Calculations on Mg3SeS2 (No. 63) with a search for surface states (r2SCAN+rVV10) (remark: may differ on a face or cut of like energy) yield a computed part of the gap that surface states fill of 0.56 eV, a computed reach of filled surface states into the gap of 0.00 eV and a computed reach of empty surface states into the gap of 0.56 eV.

As measured, HgF2 (Fm-3m) has a bulk modulus of 94.4 GPa (powder, high-pressure X-ray diffraction). With DFT-r2SCAN, we obtain for fluorite-type mercuric fluoride a bulk modulus of 105 GPa.

Calculations on CmAs (No. 225) with DFT-r2SCAN yield a volume of 26 Å³ per atom.

Calculations on the (010) surface of La2NiN (Cmcm) with PET-MAD, on structures that it relaxed and DFT didn't (remark: on the LaN side of (010), nearest to La and N) yield an energy of CH4's fragments side by side by a learned potential, which relaxed the structures of -0.03 eV.

With DFT-r2SCAN, we obtain for Au3CuTa8 (No. 123) a net moment of 0.0 μB per atom.

Calculations on NiHf11O24 (P2) with DFT-r2SCAN yield a shear modulus of 80 GPa and a Young's modulus of 208 GPa.

Calculations on Al2BaTe4 (No. 125) with r2SCAN+rVV10 yield a shear modulus of 16 GPa and a Young's modulus of 40 GPa.

Measurements on BaBiO3 (orthorhombic) find a density of 7.88 g/cm³. Calculations on barium bismuthate (BaBiO3) (No. 2) with DFT-PBEsol yield a density of 7.55 g/cm³ and an energy above competing phases of 61 meV/atom.

Calculations on AlAsS (No. 55) with r2SCAN+rVV10 yield a shear modulus of 17 GPa and a Young's modulus of 42 GPa.

With DFT-r2SCAN, we obtain for Ba3Cu2O6 (I4/mmm) a shear modulus of 49 GPa and a Young's modulus of 126 GPa.

Calculations on AlSiAsO6 (No. 102) with DFT-r2SCAN yield a hole self-trapping energy of 0.03 eV and a depth of the self-trapped hole's level of 0.65 eV.

With r2SCAN+rVV10, we obtain for InSbO2F4 (No. 14) a shear modulus of 46 GPa and a Young's modulus of 112 GPa.